DFT-LDA predicts that beta′-MgAg (at a pressure of 5 GPa) has an atomic volume of 16.1 A^3/atom. As measured, MgAg (Pm-3m) at ambient pressure has a volume of 18.00 Å³/atom (diffraction).

GGA-PBE predicts that ZnO (+2% equibiaxial strain in (0001)) has an atomic volume of 12.7 A^3/atom. In experiments on unstrained ZnO (P63mc), the volume is 11.90 Å³/atom (293 K, diffraction).

DFT-LDA predicts that ZrCl2 (space group Fm-3m) has an atomic volume of 19.4 A^3/atom. Experimentally, ZrCl2 (R3m) has a volume of 21.33 Å³/atom (diffraction).

r2SCAN meta-GGA gives zinc-blende SiC (at a pressure of 10 GPa) an atomic volume of 10.0 A^3/atom. As measured, SiC (F-43m) at ambient pressure has a volume of 10.35 Å³/atom (diffraction).

PET-OMAD-S+D3(BJ) (machine-learned potential) predicts that NaMgAs (space group P4/nmm) has an atomic volume of 21.4 A^3/atom. When it is measured, the volume is 23.18 Å³/atom (diffraction).

r2SCAN meta-GGA gives Pt2Al3 (space group #164) (+3% equibiaxial strain in (0001)) an atomic volume of 16.6 A^3/atom.

GGA-PBEsol predicts that zinc-blende ZnS (space group F-43m) (+3% uniaxial strain along [001]) has an atomic volume of 19.4 A^3/atom. Experimentally, unstrained ZnS (F-43m) has a volume of 20.51 Å³/atom (diffraction).

r2SCAN meta-GGA gives LuAuGe (space group P63mc) (at 8 GPa) an atomic volume of 18.7 A^3/atom. Experimentally, LuAuGe (P63mc) at ambient pressure has a volume of 19.68 Å³/atom (diffraction).

GFN1-xTB (tight binding) gives cubic BAs (space group #216) (-1.5% equibiaxial strain in (001)) an atomic volume of 12.8 A^3/atom. Experiment gives unstrained BAs (F-43m) a volume of 13.63 Å³/atom (diffraction).

GFN1-xTB (tight binding) predicts that Al2PAs (space group #115) has an atomic volume of 21.5 A^3/atom.

GGA-PBE gives white tin (Sn) (+4.5% equibiaxial strain in (001)) an atomic volume of 30.2 A^3/atom. In experiments on unstrained Sn (I41/amd), the volume is 27.05 Å³/atom (diffraction).

PET-OMAD-S (machine-learned potential) gives wurtzite BeO an atomic volume of 6.9 A^3/atom. In experiments on it, the volume is 6.90 Å³/atom (diffraction).